TiNb$_{3}$O$_{8}$ [Immm, #71] ((001)-plane biaxial strain: -3%) was studied in CHGNet 0.3.0 (machine-learned potential), where its energy relative to the unstrained cell equals 27.61 meV/atom and its mean in-plane stress, positive in tension equals -14.28 GPa. K$_{6}$CdCl$_{8}$ [Fm$\bar{3}$m, #225] was studied in PET-MAD-S 1.6 (machine-learned potential), where its shear modulus (Hill average) equals 9.96 GPa, its Young's modulus (Hill average) equals 25.25 GPa, its elastic constant C11 equals 39.46 GPa, its elastic constant C12 equals 7.46 GPa, its elastic constant C44 equals 7.18 GPa and its Poisson's ratio (Hill average) equals 0.268. Within GFN1-xTB (tight binding), Chevrel-phase Mo$_{6}$PbS$_{8}$ ((0001)-plane biaxial strain: +1.2%) is found to have a calculated band gap of 0.0 eV. Within DFT (PBEsol), Pb$_{2}$HfTiO$_{6}$ [P4/mmm, #123] (at a pressure of 3 GPa) is found to have a lattice constant a of 4.014 Å, a lattice constant c of 7.944 Å, a density of 9.560 g/cm³, a mean distance to the nearest neighbour of 2.126 Å, a shortest distance from Pb to its first shell of neighbours of 2.760 Å and a longest distance from Pb to its first shell of neighbours of 2.888 Å. Within MACE-MPA-0 (machine-learned potential), CuAl$_{5}$ [P$\bar{3}$m1, #164] (-1.5% strain applied along the [0001] axis) is found to have a lowest optical phonon at the zone centre (negative if imaginary) of 18.19 cm⁻¹. Within DFT (PBE), C15 NaPt2 [Fd-3m] (remark: doubtful) is found to have a density of states within about 0.2 eV of the Fermi level of 0.419 states/eV per atom. Sc$_{2}$PCl$_{3}$ [P4/mmm, #123] was studied in revPBE, where its formation energy equals -1.5 eV/atom. When AlP (zincblende, F-43m) at ambient pressure is measured, the band gap is 2.52 eV (300 K, indirect). cubic aluminum phosphide (at a pressure of 3 GPa) was studied in DFT (PBEsol), where its calculated band gap equals 1.4 eV. Within DFT (PBEsol), ordered K$_{0.6}$Na$_{0.4}$Cl [Immm, #71] (-0.5% strain applied along the [010] axis) is found to have a longest distance from Cl to its first shell of neighbours of 3.124 Å and a mean transverse strain of 0.065 %. ScHO$_{2}$ [Cmc2$_{1}$, #36] was studied in GW (G0W0@PBE), where its calculated smallest direct gap equals 6.826 eV. Within RPBE, Sc3BN4 [Pm] is found to have a mean electron effective mass of 0.89 m_e. ordered InP$_{0.5}$As$_{0.5}$ [P$\bar{4}$m2, #115] was studied in GFN1-xTB (tight binding), where its volume equals 27 Å³/atom. Within DFT (PBE), KScZr$_{2}$O$_{6}$ [Amm2, #38] is found to have a density of 4.172 g/cm³, a mean distance to the nearest neighbour of 2.100 Å, a lattice constant a of 8.265 Å, a lattice constant b of 5.750 Å, a lattice constant c of 6.071 Å and a mean distance from the Zr site to its 4 nearest neighbours of 2.052 Å. Li$_{9}$Sn$_{4}$ [P6$_{3}$/mmc, #194] ((0001)-plane biaxial strain: +0.8%) was studied in DFT (PBE), where its calculated band gap equals 0.0 eV. cubic gallium nitride (+2.4% strain applied along the [001] axis) was studied in Tersoff (force field), where its lowest optical phonon at the zone centre (negative if imaginary) equals 778.0 cm⁻¹. Within MS2, LiGaSTe [R3m, #160] is found to have a mean electron effective mass of 0.28 m_e. In experiments on NiTa2O6 (P42/mnm), the volume is 11.33 Å³/atom (diffraction). Within DFT (LDA), NiTa2O6 [P42/mnm] (spins ferromagnetic) is found to have a volume of 11 Å³/atom. Within hybrid DFT (HSE06), BaAl$_{2}$TiO$_{6}$ [P4/mmm, #123] is found to have a calculated smallest direct gap of 1.767 eV. Within PET-OMat-S+D3(BJ) (machine-learned potential), MgMnSe$_{2}$ [Cm, #8] ((001)-plane biaxial strain: +1.5%) is found to have a volume of 25 Å³/atom. Within DFT (PBE), Ag$_{6}$CS [P$\bar{6}$m2, #187] is found to have a density of 8.210 g/cm³, a mean distance to the nearest neighbour of 2.466 Å, a lattice constant a of 4.521 Å, a lattice constant c of 7.901 Å and a mean distance from the S site to its 5 nearest neighbours of 2.610 Å. Sc$_{2}$GaN$_{3}$ [Immm, #71] (+3.6% strain applied along the [100] axis) was studied in PET-OMat-S (machine-learned potential), where its energy relative to the unstrained cell equals 14.90 meV/atom and its uniaxial stress, positive in tension equals 11.72 GPa. Sc$_{3}$CoC$_{4}$ [Immm, #71] was studied in DFT (PBEsol), where its density of states within about 0.2 eV of the Fermi level equals 0.383 states/eV per atom. Ta$_{2}$W$_{2}$MoN$_{5}$ [P3m1, #156] ((0001)-plane biaxial strain: +0.8%) was studied in DFT (PBEsol), where its volume equals 10 Å³/atom. tetragonal tin monoxide ((100)-plane biaxial strain: +1.6%) was studied in PBE+D3(BJ), where its lowest optical phonon at the zone centre (negative if imaginary) equals 109.2 cm⁻¹. Within PET-OMat-S (machine-learned potential), Ta$_{2}$NbC$_{3}$ [C2/m, #12] (remark: without LO-TO splitting) is found to have a highest zone-center phonon frequency of 654 cm-1. InScN2 [P3m1] (at 12 GPa) was studied in DFT (PBEsol), where its lattice constant a equals 3.645 Å, its lattice constant c equals 4.537 Å, its density equals 5.972 g/cm³, its mean distance to the nearest neighbour equals 2.105 Å, its shortest distance from N to its first shell of neighbours equals 2.105 Å and its longest distance from N to its first shell of neighbours equals 2.268 Å. pyrite-type MgTe2 [Pa-3] (+1.5% biaxial strain in the (111) plane, other dimensions held) was studied in PET-OMat-S+D3(BJ) (machine-learned potential) (remark: without LO-TO splitting), where its highest zone-center phonon frequency equals 221 cm-1. ordered Cd$_{0.75}$Mg$_{0.25}$Se [Cmmm, #65] was studied in vdW-DF-cx (remark: doubtful: it includes the strain energy of another functional's geometry), where its formation energy equals -0.7 eV/atom. Within PET-MAD-S 1.6 (machine-learned potential), LuPb$_{2}$AsO$_{6}$ [P4/mmm, #123] (at a pressure of 15 GPa) is found to have a volume of 12 Å³/atom. A sheet of InS (+1.5% uniaxial strain in its plane, at right angles to a shortest lattice vector, other dimensions held) was studied in DFT (PBEsol), where its ionization energy equals 6.3 eV. In4P3As [Cm] (+0.5% biaxial strain in the (010) plane) was studied in DFT (r2SCAN), where its calculated smallest direct gap equals 0.726 eV. Measurements on unstrained Li2SrTa2O7 (I4/mmm) find a = 3.95, c = 18.2 Å (diffraction). Within DFT (PBE), Li$_{2}$SrTa$_{2}$O$_{7}$ [I4/mmm, #139] ((001)-plane biaxial strain: +2.4%) is found to have a lattice constant a of 4.069 Å, a lattice constant c of 17.99 Å, a density of 6.413 g/cm³, a mean distance to the nearest neighbour of 2.063 Å, a shortest distance from Li to its first shell of neighbours of 2.107 Å and a longest distance from Li to its first shell of neighbours of 2.107 Å.